DFT results

Within PBEsol, HfZrO4 (I-4m2, tetragonal) is found to have an ε(0) of 14.5. Measurements on Hf0.5Zr0.5O2 (alloy, Pca21) find a static permittivity of 33.66 (at 100 kHz, 12 nm ALD ferroelectric film between TiN electrodes, annealed at 500 °C, from butterfly-shaped voltage sweep, capacitance-voltage).
Na2CaOF2 (P4/mmm) (+0.5% biaxial strain in the (001) plane) was studied in PBEsol, where its ε(0) equals 6.1.
Within PBEsol, ScInAl2N4 (P-42m) (on the lattice of ScGaAl2N4) is found to have an ε(0) of 9.8.
WMoSe2Te2 (P-6m2, hexagonal) (-2.25% (0001) biaxial strain, out-of-plane dimension fixed) was studied in PBE+D3(BJ) (remark: doubtful), where its ε(0) equals 18.4.
Within LDA, cubic RbMgF3 is found to have an ε(0) of 5.8.
GaY3N4 (P3m1) was studied in PBEsol (remark: doubtful), where its ε(0) equals 15.1.
Within PBE, Mg2SSe (P-4m2, tetragonal) (under biaxial strain of +3.6% in the (001) plane) is found to have an ε(0) of 7.3.
Within PBEsol, t-ZrO2 is found to have an ε(0) of 50.0. When it is measured, the static permittivity is 26 (tetragonal, ceramic, 298 K, at 100 kHz).
Within PBE, oldhamite (CaS) is found to have an ε(0) of 12.1. As measured, it has a static permittivity of 9.3.
Within PBE, TiSiC2 (P6_3mc, hexagonal) (uniaxial [0001] strain of +3%) (remark: doubtful) is found to have an ε(0) of 20.2.
Within PBEsol, Hf2TiSiO8 (Cmm2) is found to have an ε(0) of 63.7.
Within PBE, CsCl (Pm-3m, cubic) (under biaxial strain of -4.5% in the (110) plane) is found to have an ε(0) of 9.1. In experiments on unstrained CsCl (Pm-3m), the static permittivity is 7.2.